We ran TM on a HfZr2C3(10-10) slab in P-3m1, #164 (5.7 Å film) (remark: doubtful: it includes the strain energy of another functional's geometry) and found that its γ_surf is 4.01 J m⁻². When Lu substituting for Sc in Sc2MnPd9 in P4/mmm (1 in 4) is calculated with DFT (PBEsol), the average DOS within approximately ±0.4 eV of the Fermi level is 0.761 states/eV per atom, the spin polarisation of the electronic states near the Fermi level is 6.24 %, the net spin magnetic moment per cell is 8.01 μ_B and the maximum site-projected spin moment is 3.802 μ_B. We ran DFT-LDA on a selenium dopant on an arsenic site (next to 1 Al and 3 Ga) in InGaAlAs3 in P3m1, #156 (1 in 12) and found that its substitution energy is 0.15 eV. We ran PBE0-1/3 on a neutral Cl vacancy in TlCdCrCl6 in P312 (27-atom cell) (remark: doubtful) and found that its calculated largest energy gap near the Fermi level is 4.017 eV. When VHf2SeS5 in Cm is calculated with PET-OMat-S (machine-learned potential) (remark: doubtful: it includes the strain energy of another functional's geometry), the E_f is -1.24 eV atom⁻¹. We ran r2SCAN meta-GGA on a FeNi4Al(100) slab in C2/m, #12 (15.2 Å film) and found that its electron work function is 4.39 eV. When Zn3S2Te in P3m1, #156 is calculated with revTPSS, the E_f is -0.54 eV atom⁻¹. When an yttrium dopant on a titanium site in 1T-TiS2 in P-3m1, #164 (1 in 9) is calculated with rVV10, the average DOS within approximately ±0.4 eV of the Fermi level is 0.212 states/eV per atom. When a neutral Pt vacancy (site 1 of 2) in TiSnPt2S8 in P3m1 (36-atom cell, from the pure elements) is calculated with optB88-vdW (remark: doubtful: it includes the strain energy of another functional's geometry), the energy of formation is 4.33 eV. When a Ni6In2SnSb(11-20) slab in P-6m2, #187 (6.2 Å film) is calculated with DFT-LDA, the average DOS within approximately ±0.2 eV of the Fermi level is 0.726 states/eV per atom. When Pt4NiCu5 in C2/m is calculated with DFT (PBEsol), the incompressibility is 219 GPa. When VTeI in P21/m is calculated with r²SCAN+D3(BJ), the volume per atom is 29.0 Å3/atom. When the (10-10) surface of C14 CeOs2 in P63/mmc (13.8 Å film) is calculated with r2SCAN meta-GGA, the γ_surf is 2.17 J m⁻². We ran HSE06 hybrid DFT on the (110) surface of Ge3Se4 in C2/m (7.1 Å film) (remark: doubtful: it includes the strain energy of another functional's geometry) and found that its γ_surf is 0.15 J m⁻². When HfFeIrGa in F-43m, #216 is calculated with PET-OMat-S (machine-learned potential), the arithmetic mean of the Voigt and Reuss shear moduli is 87.69 GPa, the Hill Young's modulus EH is 228.1 GPa, the single-crystal elastic constant C11 is 300.0 GPa, the single-crystal elastic constant C12 is 135.7 GPa, the single-crystal elastic constant C44 is 91.59 GPa and the Hill-averaged Poisson ratio is 0.300. When ZnMnSiO5 in P-1, #2 is calculated with r2SCAN meta-GGA (remark: not the ground state), the lattice parameter a is 5.117 Å, the b-axis length is 5.300 Å and the cell parameter along the c axis is 6.940 Å. When MgHg2Te3 in Cmc21, #36 is calculated with DFT (PBEsol), the E_f is -0.36 eV atom⁻¹. When a neutral vacancy on the copper sublattice in BaMgCu in P4/nmm, #129 (24-atom cell) is calculated with DFT (PBEsol), the average DOS within approximately ±0.4 eV of the Fermi level is 0.756 states/eV per atom. When a carbon dopant on a phosphorus site (next to 2 Ga and 2 In) in In3Ga2P2As3 in Cm, #8 (1 in 6) is calculated with r²SCAN+rVV10+SOC (remark: doubtful: it includes the strain energy of another functional's geometry), the substitution energy is 3.10 eV. We ran HISS on HfAuCu4 in F-43m and found that its average DOS within approximately ±0.4 eV of the Fermi level is 0.325 states/eV per atom. When a neutral Mg-on-Au antisite (site 1 of 4) in Mg2MnAu9 in P4/mmm (24-atom cell, from the pure elements) is calculated with DFT (PBEsol), the energy of formation is -0.76 eV. Experimentally, TiHg (P4/mmm) has a volume of 18.29 Å³/atom (diffraction). When TiHg in P4/mmm, #123 is calculated with r2SCAN meta-GGA, the volume per atom is 18.6 Å3/atom. We ran DFT (PBEsol) on a LiTl2TiCl6(10-10) slab in P-3m1, #164 (5.9 Å film) and found that its electron work function is 4.02 eV. When a neutral vacancy on the zinc sublattice (site 2 of 2) in Cd5Zn2S7 in Cm, #8 (28-atom cell) is calculated with DFT-LDA (remark: doubtful: the moment doesn't fit the electron count, so bands are partly filled on this k-mesh), the net spin magnetic moment per cell is 0.828 μ_B and the maximum site-projected spin moment is 0.313 μ_B.